First-principles data

crystal & symmetry & case & theory & remark & result & experimental value \\
\hline
NbCo$_{2}$ & I4$_{1}$/amd & - & DFT-PBEsol & - & density 9.541 g cm⁻³; average distance from each atom to its closest neighbor 2.498 Å; lattice parameter along the a axis 3.594 Å; unit-cell parameter c 22.72 Å; ⟨d⟩ from the Nb site to its 12 NNs 2.618 Å & - \\
TaNb2W4Cu & R-3m & - & MACE-MPA-0 (machine-learned potential) & - & mean atomic volume 16.4 Å3/atom & - \\
ordered W$_{0.5}$Mo$_{0.5}$Te$_{2}$ & - & two-dimensional structure & DFT-PBEsol & - & density of states within about 0.2 eV of the Fermi energy 0.204 states/eV per atom & - \\
ZrS$_{2}$O$_{8}$ & C2/m & - & r²SCAN+rVV10 & - & harmonic mean of the directional hole effective masses 4.500 mₑ; median energy of optical excitations 11.11 eV & - \\
ZrTi$_{6}$Sn$_{4}$ & R$\bar{3}$m & -2% equibiaxial strain in (0001) & DFT-r2SCAN & - & density of states within about 0.4 eV of the Fermi energy 0.949 states/eV per atom; E$_{strained}$ − E$_{unstrained}$ 13.10 meV/atom; average of the two in-plane principal stresses (tension taken as positive) -5.502 GPa & - \\
La$_{3}$TiSb$_{5}$ & P6$_{3}$/mcm & uniaxial [11$\bar{2}$0] strain of -3% & DFT-PBEsol & doubtful & density of states within about 0.4 eV of the Fermi energy 0.447 states/eV per atom; E$_{strained}$ − E$_{unstrained}$ 7.290 meV/atom & - \\
SrLi$_{4}$Ge$_{3}$ & P4/mmm & in the SrMg$_{4}$Ge$_{3}$ lattice & DFT-r2SCAN & - & average distance from each atom to its closest neighbor 2.713 Å; ⟨d⟩ from the Li site to its 4 NNs 2.777 Å & - \\
Bi$_{2}$GeO$_{5}$ & Cmc2$_{1}$ & uniaxial [010] strain of -3.6% & DFT-r2SCAN & - & mean atomic volume 14.4 Å3/atom & unstrained Bi2GeO5 (Cmc21): volume 14.46 Å³/atom (diffraction) \\
Ag$_{4}$In$_{3}$Sb & Cmmm & - & PET-OMat-S (machine-learned potential) & - & lowest optical-branch frequency at the BZ center (negative for an imaginary mode) -28.26 cm⁻¹ & - \\
Zn$_{5}$HgS$_{6}$ & P1 & in the Zn$_{5}$HgSe$_{6}$ lattice & DFT-r2SCAN & - & strong-absorption edge at α = 10 × 10⁴ cm⁻¹ 3.166 eV; reflectance (589 nm) 21.55 %; refractive index at 589 nm 2.710; k (589 nm) 0.228; refractive index at 193 nm 2.598; k (193 nm) 2.067 & - \\
TiTaFeCo & F$\bar{4}$3m & - & DFT (LDA) & doubtful & heat of formation -0.33 eV atom⁻¹ & - \\
ordered In$_{0.5}$Ga$_{0.5}$P & P3m1 & +1.5% equibiaxial strain in (0001) & AM05 & - & harmonic mean of the directional hole effective masses 0.172 mₑ & - \\
ZrCoPtAl & F$\bar{4}$3m & - & WC & - & density of states within about 0.2 eV of the Fermi energy 0.751 states/eV per atom; average Fermi velocity 2.760 10⁵ m/s; spin polarization P close to the Fermi level -18.53 %; largest single-site spin moment (m$_{max}$) 1.280 μB & - \\
TaW$_{6}$Cu & P4/mmm & - & HSE12s & - & density of states within about 0.2 eV of the Fermi energy 0.356 states/eV per atom & - \\
Y$_{2}$CoGa$_{8}$ & P4/mmm & - & DFT-r2SCAN & - & density 6.762 g cm⁻³; average distance from each atom to its closest neighbor 2.733 Å; lattice parameter along the a axis 4.201 Å; unit-cell parameter c 11.06 Å; ⟨d⟩ from the Y site to its 12 NNs 2.984 Å & a = 4.249, c = 11.053 Å (tetragonal Ho2CoGa8 type, powder XRD) \\
ScCr$_{4}$C$_{4}$ & I4/m & uniaxial [110] strain of +0.5% & DFT-PBEsol & - & density of states within about 0.2 eV of the Fermi energy 0.756 states/eV per atom; E$_{strained}$ − E$_{unstrained}$ 0.089 meV/atom; σ (uniaxial, tension positive) 0.848 GPa & - \\
Al$_{2}$Si$_{4}$Se$_{11}$ & P$\bar{1}$ & - & r²SCANh & - & theoretical smallest valence-to-conduction band gap at the same k-point 2.633 eV & - \\
Ca$_{6}$Mg$_{2}$N & Fm$\bar{3}$m & - & BEEF-vdW & - & mean atomic volume 30.9 Å3/atom & - \\
BaKNiF$_{6}$ & P312 & - & DFT-PBEsol & - & theoretical band gap E$_{g}$ 0.00 eV & - \\
Fe$_{2}$Co$_{3}$Cu$_{3}$ & P$\bar{4}$m2 & uniaxial [110] strain of -1% & EAM (force field) & - & mean atomic volume 11.5 Å3/atom & - \\
H5NCl2 & Imm2 & +5.4% shear strain between [010] and [001] & rev-vdW-DF2 & doubtful & harmonic mean of the directional hole effective masses 4.500 mₑ & - \\
C4N5S3 & P-1 & at 4 GPa & HSE06+D3(BJ) & - & density of states within about 0.4 eV of the Fermi energy 0.116 states/eV per atom & - \\
HfTi$_{2}$Cr$_{2}$N$_{5}$ & R3m & +2.4% biaxial (0001) strain at constant perpendicular cell length & HSE12 & - & theoretical band gap E$_{g}$ 0.00 eV & - \\
Ti$_{5}$Ru$_{3}$Ga$_{2}$ & P3m1 & - & PET-OMat-S (machine-learned potential) & - & elastic modulus C$_{44}$ 9.61 GPa; polycrystalline Poisson's ratio ν (Hill average) 0.399 & - \\